Computed values

When a sheet of Al2SeS is calculated with PBE, the electron affinity is 4.00 eV.
We ran MACE-MPA-0+D3(BJ) (machine-learned potential) on W3MoSe8 [P-6m2, #187] ((0001) in-plane biaxial strain of -3%) and found that its energy relative to the unstrained structure is 26.99 meV atom⁻¹ and its direction-averaged in-plane stress σip (positive for tension) is -7.387 GPa.
When LaLuGa2O6 [P4/mmm, #123] is calculated with PBEsol, the ΔEf is -2.51 eV/atom.
When PbSi3C4 [Amm2] is calculated with PBEsol, the calculated Eg^dir is 1.177 eV.
We ran PET-OMAD-S (machine-learned potential) on In2Cu [I4/mmm, #139] and found that its atomic volume is 19.8 Å³/atom.
When Ca2FeTaO6 [P4/mmm, #123] is calculated with HSE06 (remark: doubtful), the maximum site-projected spin moment is 4.257 Bohr magnetons.
When rorisite (CaFCl) [P4/nmm, #129] ((100) in-plane biaxial strain of +3.6%) is calculated with PBE, the lowest optical phonon frequency at Γ (imaginary shown as negative) is 104.6 cm-1, the ⟨ε∞⟩ is 2.948 and the directionally averaged long-wavelength refractive index is 1.717. Experimentally, unstrained CaFCl (P4/nmm) has a refractive index of 1.668 (at 589 nm, in the basal plane).
When Li6SbBi [R-3m, #166] is calculated with PBEsol, the directionally averaged hole effective mass (harmonic mean) is 0.222 m₀, the G_VRH is 25.68 GPa, the Hill-averaged Young's modulus is 60.81 GPa, the C11 is 82.70 GPa and the C12 is 12.97 GPa.
We ran LDA on BaIn4Si3 [P4/mmm, #123] (remark: doubtful: it includes the strain energy of another functional's geometry) and found that its ΔEf is -0.03 eV/atom.
When GaInO3 [R3c, #161] ((0001) in-plane biaxial strain of -1.5%) is calculated with PBE, the atomic volume is 11.3 Å³/atom. In experiments on unstrained GaInO3 (P63/mmc), the volume is 11.42 Å³/atom (diffraction).
We ran LDA on Ba2ZrTiO6 [P4mm] (-2% uniaxial strain along [100]) (remark: without LO-TO splitting) and found that its highest optical phonon frequency at Γ is 799 cm-1.
When a sheet of Sn2SSe is calculated with HSE06@PBE, the calculated bandgap energy is 1.29 eV.
We ran rVV10 on nickel (Ni) and found that its atomic volume is 11.1 Å³/atom. As measured, Ni (Fm-3m) has a volume of 10.94 Å³/atom (293 K, diffraction).
When GeSi3 [P2_1/m, #11] (pressure: 1.5 GPa) is calculated with HSE03, the calculated bandgap energy is 0.69 eV.
When In2BiBr [Imm2, #44] is calculated with PBEsol, the density of states within about 0.2 eV of the Fermi energy is 0.301 states/eV per atom and the Fermi-surface average of vF is 7.032 10⁵ m/s.
We ran rev-vdW-DF2 on Si3C2Sn [P3m1] (at 2 GPa) and found that its relative volume variation is -3.347 %.